1. Au$_{3}$Bi$_{3}$Te$_{5}$Se (Cm): HSE06 (remark: doubtful: the cells may differ in a second way, such as a distortion that only some of them made, so their differences needn't come from the stated change) calculated lowest direct bandgap 0.826 eV
2. Hf4MnCu (P4/mmm), +1% uniaxial strain along [100]: PET-OMat-S (machine-learned potential) total energy per atom referenced to zero strain 0.824 meV/atom, stress along the uniaxial loading direction (positive for tension) 1.466 GPa
3. SiTe (Cmc21), +0.75% uniaxial strain along [001]: HSE06 calculated energy gap 0.8 eV; vs experimental value: unstrained SiTe (amorphous): optical gap 1.24 eV (mobility edge to mobility edge transition, pump-probe reflectivity)
4. ThTeF2 (Pmmn): DD-r²SCANH calculated lowest direct bandgap 2.447 eV
5. VRh (Cmmm), (001) in-plane biaxial strain of -1%: PBEsol density of states within about 0.2 eV of the Fermi energy 0.793 states/eV per atom, average band velocity magnitude at E$_{F}$ 2.721 10⁵ m/s, total energy per atom referenced to zero strain 3.958 meV/atom, average in-plane stress (tensile positive) -4.969 GPa
6. WPt$_{3}$ (P4/mmm): PBEsol atomic volume 15 A^3/atom
7. PdGe (Cmcm), on the lattice of PdSb: PBEsol density of states within about 0.2 eV of the Fermi energy 0.629 states/eV per atom, average band velocity magnitude at E$_{F}$ 6.217 10⁵ m/s, Voigt–Reuss–Hill shear modulus 21.49 GPa, Young's modulus (Voigt–Reuss–Hill average) 55.15 GPa, polycrystalline Poisson's ratio ν (Hill average) 0.283, aggregate compressional wave velocity V$_{P}$ 3.103 km/s
8. W$_{2}$Mo$_{2}$SSe$_{7}$ (P3m1): GFN1-xTB (tight binding) (remark: doubtful: it relaxed to a cell whose proportions differ from the given one's by over 8%) m$_{h}$* (harmonic average over directions) 0.899 m_e
9. LaGdBiO$_{2}$ (P4/mmm): PBEsol density of states within about 0.2 eV of the Fermi energy 0.148 states/eV per atom, spin polarization near the Fermi level -5.68 %, largest on-site spin moment 6.763 μ_B
10. Cs$_{3}$H$_{2}$F (P$\bar{3}$m1): G0W0+BSE exciton binding energy (lowest direct state) 1.116 eV, lowest dipole-allowed exciton energy 3.917 eV, strong-absorption edge at α = 10 × 10⁴ cm⁻¹ 3.752 eV, reflectance at 589 nm 7.272 %, refractive index at 589 nm 1.738
11. η-Mn3N2 (I4/mmm), no spin: OFR2 density of states within about 0.4 eV of the Fermi energy 1.646 states/eV per atom
12. K$_{2}$AlF$_{6}$ (P$\bar{3}$m1), P = 5 GPa: LDA density of states within about 0.2 eV of the Fermi energy 1.343 states/eV per atom
13. YScAu$_{2}$Sn$_{2}$ (P3m1): r²SCAN+rVV10 (remark: doubtful: it includes the strain energy of another functional's geometry) formation energy -0.9 eV/atom
14. C$_{16}$H$_{6}$Cl$_{2}$N$_{4}$ (P2$_{1}$/c), P = 1 GPa: r²SCAN+D3(BJ) atomic volume 10 A^3/atom; vs experimental value: C16H6Cl2N4 (P21/c) at ambient pressure: volume 11.69 Å³/atom (296 K, diffraction)
15. GeSiO$_{4}$ (I4$_{1}$md), (001) in-plane biaxial strain of -1.5%: PET-OMAD-S (machine-learned potential) atomic volume 8 A^3/atom
16. RuCoSi (P4/nmm), (001) in-plane biaxial strain of -1.5%: PBEsol+DMFT long-time d-shell moment in the paramagnet (maximum over sites) 0.297 μ_B, largest unscreened (instantaneous) d-shell local moment 1.487 μ_B, ratio of the quasiparticle effective mass to the band mass 1.460
17. Zr$_{3}$Zn$_{4}$Si$_{2}$ (P$\bar{6}$2m): r²SCAN+SOC density of states within about 0.2 eV of the Fermi energy 0.643 states/eV per atom
18. Ti2SiGeO8 (I-4m2), on the lattice of Hf2SiGeO8: DSH calculated energy gap 4.7 eV
19. U3As4 (I-43d): MS0 magnetization M 0.9 Bohr magnetons per atom; vs experimental value: net moment 0.793 μB/atom (at 4 K, from the magnetisation, on a single crystal)
20. C$_{14}$H$_{24}$Ge$_{2}$ (C2/m): HSE06+D3 calculated energy gap 5.7 eV
21. LiAlS$_{2}$ (R3m): LDA formation energy -1.3 eV/atom
22. C2H6Zn (P21/c): r²SCAN+D3(BJ) (remark: doubtful) m$_{h}$* (harmonic average over directions) 2.455 m_e
23. Bi$_{2}$ScS$_{4}$I (C2/m): PBEsol formation energy -0.9 eV/atom
24. ScSb (P6$_{3}$/mmc): revTPSS formation energy -1.0 eV/atom; vs experimental value: ScSb (Fm-3m): formation enthalpy -224 kJ/mol (298 K, direct synthesis calorimetry)